With rVV10, we obtain for Mo2VReS8 (molybdenum vanadium rhenium sulfide) (Imm2, #44) a length of lattice vector a of 3.187 Å, a cell length b of 24.75 Å, a c-axis lattice parameter of 5.529 Å, a theoretical density of 5.221 g/cm³ and a mean nearest-neighbour distance of 2.406 Å. Calculations on Eu2PtCuAl4 (Amm2) with DFT (r2SCAN) yield a K_0 of 62 GPa. Calculations on A15 Ti3Sb (-0.8% isotropic strain within the (001) plane) with DFT (r2SCAN) yield a volume per atom of 17.5 Å^3/atom. Experiment gives unstrained Ti3Sb (Pm-3n) a volume of 17.76 Å³/atom (diffraction). With r2SCAN+rVV10, we obtain for V2Pd (Cmmm) (remark: doubtful: it includes the strain energy of another functional's geometry) an energy relative to the Fmmm ordering of 102.0 meV atom⁻¹. With DFT (r2SCAN), we obtain for MgZnSe2 (magnesium zinc selenide) (P3m1, #156) ([0001] axis strained by +4.5%, remaining dimensions unchanged) a hole conductivity effective mass (directional harmonic mean) of 0.438 m0, an E(ε) − E(0) of 14.82 meV atom⁻¹ and a σ_uniaxial (tensile > 0) of 4.321 GPa. With HSE12, we obtain for C10H6S2 (P-1, #2) (under 0.5 GPa pressure) a computed min. direct gap of 3.616 eV. Calculations on Hf2PtSi2 (hafnium platinum silicide) (Immm, #71) with OFR2 yield a density of electronic states g(E) within roughly 0.2 eV on either side of the Fermi level of 0.485 states/eV per atom. Calculations on intermetallic FeIr6Al (P4/mmm, #123) (120° magnetic spiral) with DFT (LDA) yield a density of electronic states g(E) within roughly 0.4 eV on either side of the Fermi level of 0.920 states/eV per atom and a maximum local spin moment of 1.916 Bohr magnetons. With BEEF-vdW, we obtain for tetradymite (Bi2Te2S) (R-3m) (+4.5% shear strain between [1-100] and [0001]) an E(ε) − E(0) of 1.289 meV atom⁻¹ and a shear stress of 0.220 GPa. With hybrid DFT (HSE06), we obtain for K2Cd (P6/mmm) an elastic stiffness coefficient c13 of 1.44 GPa, an elastic stiffness coefficient c33 of 16.35 GPa, an elastic stiffness coefficient c44 of 0.76 GPa, a ν_VRH of 0.401, a polycrystalline P-wave velocity of 1.867 km/s and a transverse sound velocity v_t of the polycrystalline aggregate of 0.759 km/s. Calculations on intermetallic YRu2Li3 (P6/mmm, #191) with rev-vdW-DF2 yield a computed electronic band gap of 0.00 eV. Calculations on NaNdO2 (R-3m) (at 9 GPa) with DFT-PBEsol yield a volume per atom of 13.3 Å^3/atom. With DFT-PBEsol, we obtain for CuPS3 (P4_2/mnm, #136) (under 3 GPa pressure) a computed min. direct gap of 1.190 eV. In the lab, CuPS3 (P42/mnm) at ambient pressure shows a band gap of 2.2 eV (298 K, UV-vis diffuse reflectance). With DFT (r2SCAN), we obtain for La2Ru3CoZn4 (P-4m2) (remark: doubtful) a magnetic moment of 0.15 μ_B/atom. Calculations on AgBSe2 (I-42d) with DFT-PBEsol (remark: doubtful: the cell is unstable against strain in DFT) yield an elastic stiffness coefficient c11 of 125.7 GPa, an elastic stiffness coefficient c12 of 75.40 GPa, an elastic stiffness coefficient c13 of 71.83 GPa, an elastic stiffness coefficient c33 of 90.27 GPa and an elastic stiffness coefficient c44 of -21.76 GPa. With DFT (r2SCAN), we obtain for ZrRhGa (P63/mmc) a K_0 of 146 GPa.